DFT results

With N12, we obtain for C2N2Ti3W in R-3m a formation energy of -1.1 eV per atom.
With HSE06, we obtain for IrTi3 in Fm-3m (remark: not the ground state) a formation energy of -0.7 eV per atom.
Calculations on Mo4Pt4Ru4TaW3 in Immm ((001) biaxial strain, ε = -1.5%) with r²SCAN (remark: doubtful) yield an energy relative to the unstrained cell of 11.21 meV/atom.
Calculations on Ga3Hf5 in P63/mcm (lattice parameters set to Y5Ga3 values) with r²SCAN yield a mean distance to the nearest neighbour of 2.991 Å and a mean distance from the Hf site to its first shell of neighbours of 3.103 Å.
With WC, we obtain for HfPbS3 in Pm-3m an electron effective mass of 0.23 electron masses.
With r²SCAN, we obtain for Ir3O8Sn in Immm a volume of 11 Å³ per atom.
Calculations on Hg3Se5TeZn3 in P3m1 with SG4 yield a bulk modulus of 53 GPa.
With PBEsol+DMFT, we obtain for Ge5Nb2SiTa in C2 ((001) biaxial strain, ε = -2.4%) a largest lasting moment of a d shell in the paramagnet of 0.103 μB, a largest instantaneous moment of a d shell of 1.720 μB and a mass enhancement of the quasiparticles of 1.048.
Calculations on Bi2O6SnZr in R3 with HSE06 yield a lattice constant a of 6.037 Å, a lattice constant c of 14.60 Å and a density of 7.825 g/cm³.
With PET-OMat-S (machine-learned potential), we obtain for MgPt2 in Pnma a shear modulus (Hill average) of 63.72 GPa, a Young's modulus (Hill average) of 168.5 GPa, a Poisson's ratio (Hill average) of 0.322, a longitudinal speed of sound in a polycrystal of 4.079 km/s, a transverse speed of sound in a polycrystal of 2.090 km/s and an elastic Debye temperature of 278.2 K.
Calculations on NiTaF6 in P4/mmm (P4/mmm order with 33% unlike pairs) with HSE06 (remark: doubtful: it includes the strain energy of another functional's geometry) yield an energy relative to the Fm-3m order of 207.1 meV/atom.
Calculations on LiO3U in R-3c with r2SCANh yield a largest spin moment on one atom of 1.099 μB.
Calculations on AlB2V2 in Cmmm with r²SCAN yield a density of states within about 0.2 eV of the Fermi level of 0.376 states/eV per atom, a spin polarisation near the Fermi level of 12.21 % and a largest spin moment on one atom of 0.908 μB.
With HSE06, we obtain for GeNi7 in P-6m2 ((0001) biaxial strain, ε = +2.4%) (remark: doubtful: the cell isn't fully relaxed) a density of states within about 0.2 eV of the Fermi level of 0.351 states/eV per atom, a spin polarisation near the Fermi level of -37.04 %, a largest spin moment on one atom of 1.007 μB, an energy relative to the unstrained cell of 56.00 meV/atom and a mean in-plane stress, positive in tension of 3.902 GPa.
With PBEsol, we obtain for AlCuMg2S4 in I-42m an electron effective mass of 0.23 electron masses.
Calculations on Co2MnPd5 in Cmmm with SevenNet-0 (machine-learned potential) yield a lowest optical phonon at the zone centre (negative if imaginary) of -47.69 cm⁻¹.
With PBEsol, we obtain for Au3V2Zn in P4/mmm (lattice parameters set to V2Pt3Zn values) a density of states within about 0.2 eV of the Fermi level of 0.923 states/eV per atom.
With MACE-MPA-0 (machine-learned potential), we obtain for NbU2 in I4/mmm a lowest optical phonon at the zone centre (negative if imaginary) of -53.21 cm⁻¹.
Calculations on CoFeGaRu in F-43m with LDA yield a magnetic moment of 1.0 μB per atom.
Calculations on Al4Ca2In3Li in P-4m2 with MACE-MPA-0 (machine-learned potential) yield a bulk modulus of 42 GPa.
With HSE06+D3, we obtain for GeILaZn in R-3m a lattice constant a of 4.343 Å, a lattice constant c of 43.35 Å, a density of 5.681 g/cm³, a mean distance to the nearest neighbour of 2.869 Å, a shortest distance from Zn to its first shell of neighbours of 2.597 Å and a longest distance from Zn to its first shell of neighbours of 2.635 Å.
Calculations on Zr4AgC2Bi in P-6m2 with r²SCAN yield a density of 8.091 g/cm³, a mean distance to the nearest neighbour of 2.511 Å, a lattice constant a of 3.385 Å, a lattice constant c of 14.59 Å and a mean distance from the Ag site to its 6 nearest neighbours of 3.068 Å.
With r²SCAN, we obtain for O6SnSrTi2 in R3 (at a pressure of 4 GPa) a computed band gap of 2.2 eV.
Calculations on Au2Nb3 in I4/mmm ((001) biaxial strain, ε = +0.5%) with r²SCAN yield a strain normal to the (001) plane of -0.475 %.
In the lab, HfGa2 (I41/amd) shows a volume of 17.36 Å³/atom (diffraction). With PBEsol, we obtain for HfGa2 in Cmcm a volume of 17 Å³ per atom.
Calculations on GeO2SiSr6 in P4/mmm with r²SCAN yield a volume of 26 Å³ per atom.
With HSE06, we obtain for O3PbRh in P63/mmc (lattice parameters set to BaRhO3 values) a density of states within about 0.2 eV of the Fermi level of 0.408 states/eV per atom.
Calculations on Ta2RuGe2 in P4/mbm (on the lattice of Hf2RuGe2) with r²SCAN yield a mean distance to the nearest neighbour of 2.584 Å and a mean distance from the Ta site to its 15 nearest neighbours of 3.072 Å.
Calculations on Pb4SrTe5 in R-3m ((0001) biaxial strain, ε = +1.6%) with HSE06 yield a computed band gap of 1.5 eV.
With WC, we obtain for Li5OP in P4/mmm a hole mass (harmonic mean over directions) of 0.381 m_e.
Calculations on NiOPSi in Pmc21 (lattice parameters set to MnPSiO values) with PBEsol+DMFT yield a computed band gap of 0.0 eV.
With LDA, we obtain for Al2Ga3InN6 in C222 ((001) biaxial strain, ε = -2%) a volume of 11 Å³ per atom.